DFT results

Pd₅MnSi [P4/mmm, tetragonal], biaxially strained by +2.4% in the (001) plane | PBEsol | atomic volume: 14.9 Å³/atom
Pt₅MnSb [P4/mmm, tetragonal] | r²SCAN | D(E) averaged from about 0.2 eV below to about 0.2 eV above E_F: 0.438 states/eV per atom | spin polarisation near the Fermi level: 19.21 % | arithmetic mean of the Voigt and Reuss shear moduli: 73.02 GPa | E_VRH: 194.9 GPa | elastic constant C11: 268.8 GPa | elastic constant C12: 161.3 GPa
Zn₂Sb₂O₇ [C2/m, monoclinic] | HSE06 | CBM effective mass: 0.30 mₑ
TiCs₂ClBr₅ [I4mm, tetragonal] | r²SCAN | atomic volume: 34.5 Å³/atom
PtCuMnMg [F-43m, cubic] | PBEsol+DMFT (remark: not the ground state) | largest long-lived d-shell local moment in the paramagnetic state: 3.707 μ_B | maximum short-time (τ = 0) d-shell moment: 3.814 μ_B
ZnPdAg3 [Cm] | HSEsol | calculated bandgap energy: 0.00 eV
Hf₂Sr₃Se₇ [I4/mmm, tetragonal] | HSE06 | ΔE_f: -1.74 eV atom⁻¹
CaFeIrGe2 [C2] | EV93 | total magnetic moment per atom: 0.39 μ_B/atom
BaCuSeF [P4/nmm], on the lattice of SrCuSeF | GW (G₀W₀@HSE06) | calculated minimum direct band gap: 2.697 eV; vs lab value: unstrained BaCuSeF (P4/nmm): optical gap = 3.0 eV (at about 300 K)
Mo4Rh8Co3Ir [Cm] | BEEF-vdW (remark: doubtful: it includes the strain energy of another functional's geometry) | ΔE_f: -0.16 eV atom⁻¹
PbPd₅Ge [P4/mmm, tetragonal] | PBEsol | lowest Γ-point phonon frequency excluding acoustic modes (imaginary reported as negative): 82.93 cm-1
Pt₅O₈ [F-43m, cubic] | PBEsol | calculated minimum direct band gap: 0.298 eV
Mg3Hg3Se4Te2 [P3m1], at 1 GPa | r2SCAN+rVV10 | calculated bandgap energy: 0.00 eV
Zn₂HgMgO₄ [I-42m, tetragonal] | HSE06 | calculated bandgap energy: 1.78 eV
TiMn4Al [F-43m], -3% biaxial strain in the (111) plane | rSCAN | calculated bandgap energy: 0.00 eV
Sc2MnZn [Cmmm], spins 120° spiral | WC | calculated bandgap energy: 0.00 eV
SnHfS₂Te₂ [P-3m1, trigonal], biaxially strained by -1% in the (0001) plane | r2SCAN+D3(BJ) | perpendicular strain ε_⊥ along the (0001) normal: 0.699 %
GaLaO₃ [Imma, orthorhombic] | PBEsol | Debye temperature (elastic): 465.0 K
GaInAg₂Pt₄ [P4/mmm, tetragonal] | r²SCAN | atomic volume: 16.1 Å³/atom
Co₃Pu [R-3m, rhombohedral], biaxially strained by +0.5% in the (0001) plane | r²SCAN | D(E) averaged from about 0.4 eV below to about 0.4 eV above E_F: 1.657 states/eV per atom | spin polarisation near the Fermi level: -7.83 % | largest local spin magnetic moment μ_spin: 4.354 μ_B
Ni₂Au₃Ca [P6/mmm, hexagonal] | r²SCAN | ΔE_f: -0.25 eV atom⁻¹
GaAlPd₂Mg₆ [Pmm2, orthorhombic], under uniaxial strain of -1% in the [010] direction | vdW-DF-cx | D(E) averaged from about 0.2 eV below to about 0.2 eV above E_F: 0.372 states/eV per atom
TaScMg [I4mm, tetragonal] | LDA | atomic volume: 19.6 Å³/atom
GaAgLa₂ [Fm-3m, cubic] | PBEsol | atomic volume: 26.2 Å³/atom
BiCa₅PO₂ [Cm, monoclinic] | LDA | calculated bandgap energy: 1.29 eV
SeS2 [P-3m1] | DD-RSH-CAM | calculated minimum direct band gap: 1.270 eV
Al₅Cu₂NiAg₂ [Cm, monoclinic] | HSEsol | calculated bandgap energy: 0.00 eV
K₃SF [Pm-3m, cubic] | G0W0+BSE | E_b (lowest direct exciton): 0.689 eV | E_X (lowest bright state): 3.926 eV | onset of the high-absorption region (α ≥ 10/μm): 3.750 eV | reflectance at 589 nm: 8.832 % | index of refraction n for 589 nm light: 1.846
BiTaTe4 [C2/m] | HSE06+D3(BJ) (remark: doubtful: it includes the strain energy of another functional's geometry) | ΔE_f: -0.18 eV atom⁻¹
AgAuGa2Te8 [P-1] | PBEsol | atomic volume: 25.9 Å³/atom
Co₃Fe₂Mn₃ [Pmm2, orthorhombic] | HSE06 | calculated bandgap energy: 0.00 eV
Hg₃MgSe₄ [Pc, monoclinic], under uniaxial strain of +1% in the [001] direction | BEEF-vdW | atomic volume: 30.7 Å³/atom